DFT results

We ran PBE on Ni2CuSn in Ama2 (+2.4% equibiaxial strain in (001), other strain components zero) and found that its calculated band gap E_g is 0.00 eV. We ran PBE on Cu6SnGe in Pmm2 (+3% uniaxial strain parallel to [001]) and found that its calculated band gap E_g is 0.00 eV. We ran PBE on Na3AsS4 in P-421c and found that its calculated band gap E_g is 1.49 eV. When ScAl3N4 in P-43m is calculated with r²SCAN, the calculated band gap E_g is 3.73 eV. When SrRuO2S in P4/mmm is calculated with WC, the calculated band gap E_g is 0.00 eV. Experimentally, FeSe2 (Pnnm) has a band gap of 0.9 eV. When marcasite-type FeSe2 in Pnnm is calculated with HSE03 (remark: doubtful: the k-points may have missed a band edge, or a crossing of bands), the calculated band gap E_g is 1.30 eV. When Ba2ZrGeO6 in Amm2 is calculated with PBE0@PBE, the calculated band gap E_g is 4.56 eV. When a sheet of AlN is calculated with PBE0@PBE, the calculated band gap E_g is 4.78 eV. We ran PBE on RuSiS4 in Cmmm and found that its calculated band gap E_g is 0.00 eV. Experimentally, SnSe (orthorhombic Pnma layered) has a band gap of 0.94 eV (powder, 300 K, diffuse reflectance). We ran HSE06@PBE on beta-SnSe (remark: doubtful) and found that its calculated band gap E_g is 0.59 eV. We ran PBE on In3P2As in Cm (remark: doubtful: the gap is so narrow that the bands may be crossed or inverted) and found that its calculated band gap E_g is 0.12 eV. Measurements on GaAlO3 (alloy, R-3c) find a band gap of 6.45 eV (film, XPS energy-loss onset). We ran PBE0@PBE on GaAlO3 in R3c (+1.5% biaxial strain in the (0001) plane) and found that its calculated band gap E_g is 6.12 eV. When MgZnSSe in Pmm2 is calculated with HSE06@PBE, the calculated band gap E_g is 2.95 eV. We ran r²SCAN on iron pyrite (FeS2) and found that its calculated band gap E_g is 0.99 eV. When AlP (F-43m) is measured, the band gap is 2.45 eV (300 K, indirect absorption edge). When zinc-blende AlP is calculated with GW (G0W0 from LDA), the calculated band gap E_g is 2.40 eV. Experimentally, BiNi (P63/mmc) has a band gap of 0 eV (B8_1, a metal, no gap). When NiAs-type BiNi in P63/mmc is calculated with r2SCAN+rVV10, the calculated band gap E_g is 0.00 eV. When grattarolaite (Fe3PO7) in R3m is calculated with AM05 (remark: not the ground state; doubtful: the gap is so narrow that the bands may be crossed or inverted), the calculated band gap E_g is 0.11 eV. In the lab, GeBi4Te7 (P-3m1) shows a band gap of 0.21 eV (electrical resistivity). When GeBi4Te7 in P-3m1 is calculated with SCAN, the calculated band gap E_g is 0.39 eV. When rutile WO2 is calculated with rSCAN, the calculated band gap E_g is 0.00 eV. When LaOBiS2 (P4/nmm) is measured, the optical gap is 1.0 eV (from a Tauc plot that assumes a direct transition, at an unstated temperature, by diffuse reflectance, on a powder). When LaOBiS2 in P4/nmm is calculated with PBE+D3(BJ), the calculated band gap E_g is 0.88 eV. Experimentally, Ba2ZrTiO6 (alloy, Pm-3m) has a band gap of 3.3 eV (diffuse reflectance). When Ba2ZrTiO6 in P4/mmm is calculated with PBE0, the calculated band gap E_g is 4.41 eV. As measured, unstrained ZnSe0.5Te0.5 (alloy, F-43m) has a band gap of 2.12 eV. We ran PBEsol on Zn2SeTe in P3m1 (+4.5% shear strain between [1-100] and [0001]) and found that its calculated band gap E_g is 0.45 eV. When GdAgGe in P-62m (+1.6% biaxial strain in the (0001) plane) is calculated with LDA, the calculated band gap E_g is 0.00 eV. We ran PBEsol on Zn3HgSe4 in Pm ((010)-plane biaxial strain: -1.5%) and found that its calculated band gap E_g is 0.55 eV. We ran GW (G0W0 from PBE) on Mg3ZnO4 in P4/mmm (at 10 GPa) and found that its calculated band gap E_g is 5.10 eV. We ran PW91 on HfNiSi4 in Amm2 (at 4 GPa) and found that its calculated band gap E_g is 0.00 eV. We ran WC on Pb2SnTiO6 in P4/mmm (at 12 GPa) and found that its calculated band gap E_g is 2.45 eV. When CaMg4Sc in F-43m (on the lattice of CaMg4Y) is calculated with PBE+U, the calculated band gap E_g is 0.00 eV. When CdZnO2 in P-4m2 (same cell size and shape as MgZnO2) is calculated with optB88-vdW, the calculated band gap E_g is 0.22 eV. When Li2TaNbO6 in C2 (+1.5% biaxial strain in the (001) plane, other dimensions held) is calculated with HSE06@PBE, the calculated band gap E_g is 5.72 eV. We ran HSE06@PBE on HfGeSi4N8 in I-4 (+1.5% [001] uniaxial strain, lateral dimensions fixed) and found that its calculated band gap E_g is 3.83 eV. When LaYPt4Ga4 in P4mm ((001)-plane biaxial strain: +1%) is calculated with r²SCAN, the calculated band gap E_g is 0.00 eV.